DFT results

| compound | symmetry | experimental value | method | result |
|---|---|---|---|---|
| rhombohedral LaAlO3 | - | band gap 5.6 eV (single crystal, optical measurement), density 6.51 g/cm³ (pseudocubic perovskite, single crystal, 298 K) | r²SCANh | calculated least direct gap 5.28 eV; density 6.55 g/cm³; energy above competing phases -73 meV/atom |
| MgSiO2(OH)2 | Pm | - | HSE06+D3 | calculated band gap 7.3 eV |